Ti2SiGe3 (C2); HSE06 hybrid DFT; theoretical band gap: 0.00 eV
tetragonal As1 O4 Sb1 (I4₁md), lattice fixed to that of RuAsO₄; HISS; theoretical Eg^dir: 4.254 eV
MgGa2Te4 (I-4); MS1 (remark: doubtful); me*: 0.46 mₑ
InAl2NP2 (I-4m2); PET-OMAD-S (machine-learned potential); formation energy: -0.47 eV atom⁻¹
rhombohedral zinc silicon nitride (ZnSiN₂) (R3m); DFT (PBEsol) (remark: without LO-TO splitting); highest Γ-point phonon frequency: 1005 cm-1
m-zirconium oxide, uniaxial strain ε = -2.4% along [010]; evGW0@r²SCAN; theoretical Eg^dir: 5.712 eV; vs experiment: unstrained ZrO2 (monoclinic, P21/c): smallest direct gap 5.3 eV (electron energy loss spectroscopy)
hexagonal As1 Rh1 Ti1 (P-62m); DFT (PBEsol); formation energy: -0.90 eV atom⁻¹
hexagonal Al1 Ta1 (P6₃/mmc); r2SCAN meta-GGA; C13: 80.79 GPa; C33: 334.2 GPa; C44: 111.7 GPa; ν (Hill average): 0.243; longitudinal sound velocity vl (polycrystalline): 5.486 km/s; polycrystalline transverse sound velocity: 3.195 km/s
monoclinic Ba1 Sn16 Sr7 (Pm); PET-OMAD-S (machine-learned potential); polycrystalline transverse sound velocity: 1.438 km/s; Debye temperature ΘD from the average sound velocity: 152.1 K
CsKRb2Te2 (P-3m1); vdW-DF; GH: 6.55 GPa; E_Hill: 17.17 GPa; C11: 30.17 GPa; C12: 19.60 GPa; C13: 7.60 GPa
orthorhombic indium(II) sulfide (InS) (Fmm2); vdW-DF3-opt2; frequency of the lowest Γ-point optical mode (negative values denote imaginary frequencies): 39.17 cm-1
Mg4AgAl (I422); DFT-LDA; formation energy: -0.08 eV atom⁻¹
monoclinic Ag2 Ge1 S3 Te1 Zn1 (Cm), lattice fixed to that of Ag₂ZnSnS₃Te; MN15; theoretical band gap: 2.55 eV
tetragonal Al2 As2 In1 P1 (I-4m2); DFT (PBEsol); C13: 54.80 GPa; C33: 99.54 GPa; C44: 45.98 GPa; ν (Hill average): 0.284; empirically predicted hardness HV: 5.398 GPa; longitudinal sound velocity vl (polycrystalline): 5.383 km/s
orthorhombic Cs1 I2 Li1 (Immm); r2SCAN meta-GGA; one-third of the trace of the high-frequency dielectric tensor: 2.930; direction-averaged n(0): 1.712
RhAg4 (I4/m); r2SCAN meta-GGA; cell volume per atom: 16.5 Å³/atom
orthorhombic Ca1 Ga1 Pt2 Sr1 (Imm2); HSE06 hybrid DFT; formation energy: -0.96 eV atom⁻¹
Zr4CN3 (Pm), on the lattice of Nb4CN3; r²SCAN+SOC; average DOS within approximately ±0.2 eV of the Fermi level: 0.301 states/eV per atom
tetragonal Ru1 Ti2 Zn1 (P4/mmm); DFT (PBEsol); formation energy: -0.47 eV atom⁻¹
cubic Ba1 Ga1 Pt4 (F-43m); MS-PBEl; cell volume per atom: 18.9 Å³/atom
orthorhombic Al2 C2 La3 Y3 (Fmmm); PET-OMat-S (machine-learned potential); formation energy: -0.31 eV atom⁻¹
rhombohedral Al1 Ga4 Sb5 (R3m); r2SCAN meta-GGA; cell volume per atom: 29.0 Å³/atom
tetragonal Co1 N1 Pd1 Sr2 (P4/mmm); SG4; cell volume per atom: 19.7 Å³/atom
cubic zinc(II) sulfide; Stillinger-Weber (force field); cell volume per atom: 19.7 Å³/atom; vs experiment: volume 19.84 Å³/atom (diffraction)